Task: estimate the r2SCAN+U result for Ni₃B₇O₁₃I (space group R3c, rhombohedral).
Answer: average volume per atom 9 Å^3/atom
Measurements on Ni3B7O13I (F-43c) find a volume of 9.10 Å³/atom (diffraction).

Task: estimate the r2SCAN result for TlCuCd₂Sb₂S₆ (space group I4̄2m, tetragonal).
Answer: average volume per atom 25 Å^3/atom

Task: estimate the r2SCAN result for MnRuAl₃ (space group P4mm, tetragonal).
Answer: average volume per atom 14 Å^3/atom

Q: What does r2SCAN give for SmWO₃N (space group P1̄, triclinic)?
A: The average volume per atom is 13 Å^3/atom.

Q: What does r2SCAN give for SrCuTeF (space group P4/nmm, tetragonal)?
A: The average volume per atom is 21 Å^3/atom.

Task: estimate the r2SCAN result for Nd₃CuO (space group Cmcm, orthorhombic).
Answer: average volume per atom 23 Å^3/atom

Q: What does r2SCAN+rVV10 give for Al4SnGeTe2 (space group I-42m)?
A: The average volume per atom is 28 Å^3/atom.

Q: What does r2SCAN give for ordered Na₀.₂Li₀.₈F (space group Cmc2₁, orthorhombic)?
A: The average volume per atom is 11 Å^3/atom.